First-principles data

- hexagonal La2O2S: BLYP volume per atom 21 Å^3/atom [measured: volume 19.70 Å³/atom (diffraction)]